Computed values

NiWO4 [P2/c], +1.5% biaxial strain in the (001) plane by PBE => volume per atom 11.1 Å3/atom [experimental value: unstrained NiWO4 (P2/c): volume = 10.65 Å³/atom (diffraction)]
Ge₄SnSiN₈ [R3m], (0001) biaxial strain, ε = +0.5% by PET-OMat-S+D3(BJ) (machine-learned potential) => volume per atom 10.3 Å3/atom
Hf2N2Se [P-3m1] by SevenNet-0 (machine-learned potential) => bulk modulus K 165 GPa
Na₃AlF₆ [Fm3̄m] by r2SCAN (remark: doubtful) => hole effective mass mh* harmonically averaged over directions 3.268 m_e
MgSiP₂ [P3m1], in the MgSiAs₂ lattice by AM05 => N(E) within ~0.2 eV of EF 0.166 states/eV per atom, average vF 1.924 10⁵ m/s
Ba₂TiSnO₆ [Pmm2], uniaxial strain ∥ [001]: +1.6% by PBEsol (remark: doubtful) => hole effective mass mh* harmonically averaged over directions 1.133 m_e
NaMnBi [P4/nmm] by PBE0 => computed minimum direct energy gap 1.783 eV, maximum atom-resolved spin moment 4.339 μ_B [experimental value: ordered moment = 4.5 μB (powder, for Mn, 16 K, neutron diffraction)]
BaSrZr2O6 [Pmm2] by PBEsol (remark: without LO-TO splitting) => highest phonon wavenumber at q = 0 (without LO–TO splitting) 752 cm⁻¹